Computed values

With PET-MAD-S 1.6 (machine-learned potential), we obtain for cubic strontium stannate (space group Pm$\bar{3}$m) a polycrystalline shear modulus in the Voigt-Reuss-Hill approximation of 102.0 GPa, an isotropic Young's modulus in the Voigt–Reuss–Hill (VRH) scheme of 252.4 GPa, a C11 of 322.2 GPa, a C12 of 79.60 GPa and a C44 of 90.76 GPa.
Calculations on a sheet of BAs with r²SCAN+rVV10 yield an E$_{vac}$ − E$_{VBM}$ of 5.10 eV.
With PBE+U, we obtain for MgZn$_5$Se$_3$Te$_3$ (space group P3m1) (+3.38% shear strain between [11-20] and [0001]) a strain energy of 1.665 meV per atom and a τ$_{shear}$ of 0.583 GPa.
With GW (G0W0@PBE), we obtain for rutile germania (space group P4$_2$/mnm) (+4.5% shear strain between [100] and [001]) a calculated smallest valence-to-conduction band gap at the same k-point of 3.040 eV. As measured, unstrained GeO2 (rutile, P42/mnm) has a band gap of 4.68 eV.
Calculations on CuGaSSe (space group Cc) with DFT-PBE yield an effective mass of electrons of 0.09 m_e.
Calculations on YInAlN3 (space group P3m1) with optB88-vdW (remark: without LO-TO splitting) yield a maximum zone-center phonon frequency (no LO-TO splitting) of 609 1/cm.
Calculations on MgZnO$_2$ (space group P3m1) (+1.6% uniaxial strain along [0001]) with DFT-PBE yield a calculated bandgap of 1.52 eV. Experiment gives MgZnO2 (alloy, P63mc) a band gap of 4.5 eV (film).
With PET-OMat-S (machine-learned potential), we obtain for HfMoCN (space group Pm) a heat of formation of -0.63 eV per atom.
With DFT-PBEsol, we obtain for GaAlN$_2$ (space group R3m) (-1.5% uniaxial strain along [11-20]) (remark: without LO-TO splitting) a maximum zone-center phonon frequency (no LO-TO splitting) of 711 1/cm.
With DFT-PBEsol, we obtain for hcp ruthenium metal a density of electronic states g(E) within roughly 0.2 eV on either side of the Fermi level of 0.791 states/eV per atom, a mean carrier speed at the Fermi energy of 6.595 10⁵ m/s and a melting temperature T$_m$ of 2751 K. Experimentally, it has a melting point of 2607 K (CRC Handbook value).
With PBE+D3(BJ), we obtain for P2OSe2 (space group P4/nmm) a V/N of 16.4 Å³/atom.
With PBE+D3(BJ), we obtain for TiPd$_4$AlI$_2$ (space group Imm2) a largest Pd–ligand distance in the first coordination shell of 2.885 angstrom.